DFT results

| crystal | space group | system | functional | remark | result | measured |
|---|---|---|---|---|---|---|
| CSi2 | P3m1 | - | PBE | - | density of states within about 0.2 eV of the Fermi energy 0.190 states/eV per atom | - |
| ordered Ge1.5Si1.5N4 | P-6 | biaxially strained by -1.5% in the (0001) plane | AM05 | doubtful | hole conductivity effective mass (directional harmonic mean) 1.404 m_e | - |
| Li2AgIn | F-43m | - | PET-MAD-S 1.6 (machine-learned potential) | - | volume per atom 18 A^3/atom | volume = 17.74 Å³/atom (diffraction) |
| In9Ga3Se6TeS5 | P31m | biaxially strained by -1% in the (0001) plane | PBE+D3(BJ) | - | conduction-band effective mass 0.12 m_e | - |
| Hf2Sn2S5Se3 | Pm | - | r2SCAN | doubtful: it includes the strain energy of another functional's geometry | ΔE_f -1.1 eV per atom | - |
| Hf2PtCu | P4/mmm | - | SevenNet-l3i5 (machine-learned potential) | - | lowest ω_opt(Γ) (< 0 if imaginary) 67.12 cm^-1 | - |
| ScInAlN3 | P3m1 | - | PET-OMAD-S (machine-learned potential) | - | VRH shear modulus G 120.0 GPa; Young's modulus (Voigt–Reuss–Hill average) 302.5 GPa; C11 388.7 GPa; C12 135.9 GPa; C13 102.0 GPa; C33 431.7 GPa | - |
| LiI | Fm-3m | - | LDA | - | volume per atom 25 A^3/atom | volume = 27.00 Å³/atom (diffraction) |
| Ni3Al | Fm-3m | - | r2SCAN | - | ⟨v_F⟩ 3.105 10⁵ m/s | - |
| NaSb | P63/mmc | optimized from the NiAs prototype | PBEsol | doubtful | density of states within about 0.2 eV of the Fermi energy 0.482 states/eV per atom; ⟨v_F⟩ 3.474 10⁵ m/s | - |
| Ba2TiO4 | I4/mmm | fixed Ba2HfO4 cell | PET-MAD-S 1.6 (machine-learned potential) | - | bulk elastic modulus 64 GPa | - |
| Ba3HfTi2O9 | Cmm2 | - | MACE-MPA-0 (machine-learned potential) | - | lowest ω_opt(Γ) (< 0 if imaginary) 54.43 cm^-1 | - |
| PbZnSSe | P-6m2 | - | rev-vdW-DF2 | - | volume per atom 30 A^3/atom | - |
| Sr2TiRuO6 | P4/mmm | at 3 GPa | TPSS | - | total magnetic moment per atom 0.1 Bohr magnetons per atom | - |
| YHf2Zr | Pmm2 | +1.2% uniaxial strain along [001] | r2SCAN | - | lowest ω_opt(Γ) (< 0 if imaginary) 72.60 cm^-1 | - |
| Zn6S5Se | P3m1 | biaxially strained by -1% in the (0001) plane | GLLB-SC | - | theoretical VBM–CBM gap 2.9 eV | - |
| ScIn2GaO6 | R3 | +2% biaxial (0001) strain at constant perpendicular cell length | PBE | - | conduction-band effective mass 0.25 m_e | - |
| Bi2Fe4O9 | P21/c | - | r2SCAN | - | theoretical k-mesh bandgap (can be wider than the actual bandgap, values under 0.1 eV given as 0) 1.62 eV | - |
| TaRe2 | I4/mmm | - | LDA | - | density of states within about 0.2 eV of the Fermi energy 0.674 states/eV per atom; ⟨v_F⟩ 6.556 10⁵ m/s | - |
| ZrS2 | Fm-3m | - | SevenNet-l3i5 (machine-learned potential) | - | lowest ω_opt(Γ) (< 0 if imaginary) 186.7 cm^-1 | - |
| AgInSn2 | C2/m | - | r2SCAN | - | volume per atom 25 A^3/atom | - |
| Mn2SiO4 | Fd-3m | - | AM05 | not the ground state | total magnetic moment per atom 1.4 Bohr magnetons per atom | - |
| Mg4ScNbO8 | I-4 | on the lattice of Mg4AlNbO8 | r2SCAN | - | theoretical VBM–CBM gap 3.8 eV | - |
| CuGaHfTiO6 | R3 | - | r2SCAN | - | theoretical E_g (direct) 1.220 eV | - |